Calculated properties

Ca2BiO4 (space group Pbam)
functional: DFT-r2SCAN
computed electronic band gap Eg with SOC included: 0.00 eV

thiospinel CuIr2S4 (space group Fd-3m)
functional: DFT-r2SCAN
computed electronic band gap Eg with SOC included: 0.00 eV
experiment: CuIr2S4 (triclinic charge-ordered low-temperature phase, P-1): band gap 0.15 eV (single crystal, infrared reflectance)